r2SCAN run on Ba2BiTaO6 (C2/m) finished: lowest optical phonon at the zone centre (negative if imaginary) = 57.13 cm⁻¹, mean electronic relative permittivity = 5.138, long-wavelength refractive index (mean over directions) = 2.267
PET-OMat-S (machine-learned potential) run on CoNi3Ga4Ge4 (I-42m) finished: lowest optical phonon at the zone centre (negative if imaginary) = 89.61 cm⁻¹
PBEsol run on Mg4Hg2Se2TeS3 (C2) finished: lowest optical phonon at the zone centre (negative if imaginary) = 19.84 cm⁻¹
vdW-DF2 run on GeSb2SeTe3 (R3m) finished: lowest optical phonon at the zone centre (negative if imaginary) = 19.11 cm⁻¹
r2SCAN run on NaIn2I3 (Immm) finished: lowest optical phonon at the zone centre (negative if imaginary) = 12.90 cm⁻¹, mean electronic relative permittivity = 5.471, long-wavelength refractive index (mean over directions) = 2.339
PBEsol run on Ag6Zn (C2/m) finished: lowest optical phonon at the zone centre (negative if imaginary) = 68.95 cm⁻¹
LDA run on Ga2Te3 (R-3m), with the lattice vectors of In2Te3 finished: lowest optical phonon at the zone centre (negative if imaginary) = -70.69 cm⁻¹
HISS run on ordered In0.25Ga0.75As (Pmm2), biaxially strained by -0.5% in the (010) plane finished: lowest optical phonon at the zone centre (negative if imaginary) = 65.54 cm⁻¹
PBEsol run on cubic BaZrO3, under +1.5% shear between [110] and [001] finished: lowest optical phonon at the zone centre (negative if imaginary) = 81.66 cm⁻¹, mean electronic relative permittivity = 4.934, long-wavelength refractive index (mean over directions) = 2.221; vs observed: unstrained BaZrO3 (Pm-3m): electronic permittivity = 4
PBEsol run on AcBr2I (Cmcm), under uniaxial strain of +3% in the [010] direction, other dimensions fixed finished: lowest optical phonon at the zone centre (negative if imaginary) = 39.69 cm⁻¹, mean electronic relative permittivity = 4.798, long-wavelength refractive index (mean over directions) = 2.190
r2SCAN run on Rb2LiIrBr6 (P-3m1), biaxially strained by +2.4% in the (11-20) plane finished: lowest optical phonon at the zone centre (negative if imaginary) = 21.68 cm⁻¹, mean electronic relative permittivity = 3.166, long-wavelength refractive index (mean over directions) = 1.779
PBEsol run on Nb4W (R-3m) finished: lowest optical phonon at the zone centre (negative if imaginary) = 144.8 cm⁻¹
PBEsol run on ordered MgS0.2Se0.8 (Immm), external pressure of 6 GPa finished: lowest optical phonon at the zone centre (negative if imaginary) = 91.28 cm⁻¹, mean lattice thermal conductivity at 300 K = 11.98 W/(m K), mean lattice thermal conductivity at 300 K with a single isotope of each element = 12.36 W/(m K)
MACE-MPA-0+D3(BJ) (machine-learned potential) run on Cd2SnGeP4 (I-4) finished: lowest optical phonon at the zone centre (negative if imaginary) = 50.30 cm⁻¹
PBEsol run on chalcostibite CuSbS2 (Pnma) finished: lowest optical phonon at the zone centre (negative if imaginary) = 30.78 cm⁻¹, mean lattice thermal conductivity at 300 K = 3.332 W/(m K), mean lattice thermal conductivity at 300 K with a single isotope of each element = 3.345 W/(m K); vs observed: thermal conductivity = 1.5 W/(m K) (300 K)
PBEsol run on MoPt2Ni2 (C2/m) finished: lowest optical phonon at the zone centre (negative if imaginary) = 149.7 cm⁻¹